First-principles data

Cl4Cs2I2Te [I4/mmm, #139]
functional: r2SCAN
cell length a: 8.001 Å
unit-cell parameter c: 10.61 Å
theoretical density: 3.859 g cm⁻³
mean NN distance: 2.939 Å
average distance between Cs and its 12 nearest neighbours: 3.928 Å

Al6CoCu3Ni2 [Cmmm, #65], Cd_Al defect (8-fold site), 4.17% Cd substitution
functional: PBEsol
cell length a: 5.908 Å
unit-cell parameter b: 17.31 Å
unit-cell parameter c: 2.887 Å
mean dopant-site bond length (CN = 8): 2.636 Å
ΔV/V (per-atom volumes): 0.988 %

As2Te3 [P-1, #2], Si_As defect, site fraction 1/14
functional: rVV10
cell length a: 4.146 Å
unit-cell parameter b: 4.148 Å
unit-cell parameter c: 10.15 Å
mean dopant-site bond length (CN = 6): 2.909 Å
ΔV/V (per-atom volumes): -0.466 %

PtAu2Sn3 [R-3c], Ga substituting for Sn, 1 in 12
functional: r2SCAN
cell length a: 7.281 Å
unit-cell parameter c: 16.88 Å
mean dopant-site bond length (CN = 6): 2.708 Å
ΔV/V (per-atom volumes): -1.428 %

BiO12Y6 [R-3, #148], N_O defect (4-fold site), 4.17% N substitution
functional: r2SCAN
cell length a: 9.963 Å
unit-cell parameter c: 9.378 Å
mean dopant-site bond length (CN = 4): 2.157 Å
ΔV/V (per-atom volumes): 0.933 %

Li3S3SeV [R3m, #160]
functional: r2SCAN
remark: doubtful: two programs disagree under PBEsol
cell length a: 8.561 Å
unit-cell parameter c: 10.06 Å

NbS7SeW3 [P3m1, #156], Br_S defect (site 6 of 7), site fraction 1/21
functional: r2SCAN+D3(BJ)
cell length a: 3.229 Å
unit-cell parameter c: 24.63 Å
mean dopant-site bond length (CN = 3): 2.633 Å
ΔV/V (per-atom volumes): -0.066 %

β-Ga2Se3
functional: r2SCAN
cell length a: 6.722 Å
unit-cell parameter b: 11.82 Å
unit-cell parameter c: 6.691 Å
observed: a = 6.661, b = 11.652, c = 6.649 Å (X-ray powder diffraction, on the paper's own axes)